PET-OMat-S (machine-learned potential) run on ZrCoNiSi2 (No. 119) (remark: without LO-TO splitting) finished: highest Γ-point phonon frequency = 483 1/cm
PBEsol run on SiSn (Pmma), -3.6% biaxial strain in the (100) plane (remark: without LO-TO splitting) finished: highest Γ-point phonon frequency = 403 1/cm
MACE-MPA-0 (machine-learned potential) run on Sc2BiAl3O9 (No. 65) (remark: without LO-TO splitting) finished: highest Γ-point phonon frequency = 790 1/cm
AM05 run on Cu3Au-type TiPt3, (001) plane strained biaxially by +1.2% (remark: doubtful: the differences between the cells may be largely numerical noise or rounding; without LO-TO splitting) finished: highest Γ-point phonon frequency = 193 1/cm
PET-OMat-S (machine-learned potential) run on CoAl3 (No. 123), +2.4% strain along [100], no Poisson relaxation (remark: without LO-TO splitting) finished: highest Γ-point phonon frequency = 284 1/cm
MACE-MPA-0 (machine-learned potential) run on Si2GeO6 (C2), -1.6% biaxial strain in the (010) plane (remark: without LO-TO splitting) finished: highest Γ-point phonon frequency = 1080 1/cm
PBEsol run on zinc-blende FeN (F-43m) (remark: without LO-TO splitting) finished: highest Γ-point phonon frequency = 661 1/cm
MACE-MPA-0 (machine-learned potential) run on HfFeCoNi (No. 99) (remark: without LO-TO splitting) finished: highest Γ-point phonon frequency = 205 1/cm
rev-vdW-DF2 run on Hf2SSe2Te (No. 156) (remark: without LO-TO splitting) finished: highest Γ-point phonon frequency = 291 1/cm
PBEsol run on TlInS2-II (remark: without LO-TO splitting) finished: highest Γ-point phonon frequency = 269 1/cm
PBEsol run on LaSc (P4/mmm), +1% biaxial strain in the (001) plane (remark: without LO-TO splitting) finished: highest Γ-point phonon frequency = 167 1/cm
PBE run on ordered Mg0.75Zn0.25O (No. 44), -1% strain applied along the [100] axis (remark: without LO-TO splitting) finished: highest Γ-point phonon frequency = 545 1/cm
PBEsol run on O3-NaCoO2 (No. 166) (remark: without LO-TO splitting) finished: highest Γ-point phonon frequency = 577 1/cm [measured: highest zone-centre phonon 586 cm⁻¹ (powder, Raman scattering)]
LDA run on stannite Cu2HgSiTe4 (I-42m) (remark: without LO-TO splitting) finished: highest Γ-point phonon frequency = 356 1/cm
PET-OMat-S (machine-learned potential) run on Hg2Zn2TeSe3 (No. 42), constrained to the Cd2Zn2TeSe3 lattice (remark: without LO-TO splitting) finished: highest Γ-point phonon frequency = 194 1/cm
PET-OMAD-S (machine-learned potential) run on ordered InAs0.25Sb0.75 (No. 115) (remark: without LO-TO splitting) finished: highest Γ-point phonon frequency = 194 1/cm
PBE+D3(BJ) run on ordered AlSe0.75S0.25 (No. 156) (remark: without LO-TO splitting) finished: highest Γ-point phonon frequency = 471 1/cm
PBE run on ordered Sn0.5Si0.5O2 (No. 65), shear strain of +5.4% between the [100] and [001] directions (remark: without LO-TO splitting) finished: highest Γ-point phonon frequency = 807 1/cm
PBEsol run on SiO2 (No. 141) (remark: without LO-TO splitting) finished: highest Γ-point phonon frequency = 923 1/cm [measured: SiO2 (P42/mnm): highest zone-centre phonon 966.2 cm⁻¹ (Raman)]
PET-OMAD-S (machine-learned potential) run on PtCuAl3 (No. 156), (0001) plane strained biaxially by -1% (remark: without LO-TO splitting) finished: highest Γ-point phonon frequency = 358 1/cm
RPBE run on MgCrO4 (I41/amd) (remark: without LO-TO splitting) finished: highest Γ-point phonon frequency = 919 1/cm
MACE-MPA-0 (machine-learned potential) run on PbGeO4 (Cmmm) (remark: without LO-TO splitting) finished: highest Γ-point phonon frequency = 650 1/cm
PET-OMat-S (machine-learned potential) run on ZrWZn6 (No. 123) (remark: without LO-TO splitting) finished: highest Γ-point phonon frequency = 232 1/cm
MACE-MPA-0 (machine-learned potential) run on WMoPtSi3 (No. 38) (remark: without LO-TO splitting) finished: highest Γ-point phonon frequency = 303 1/cm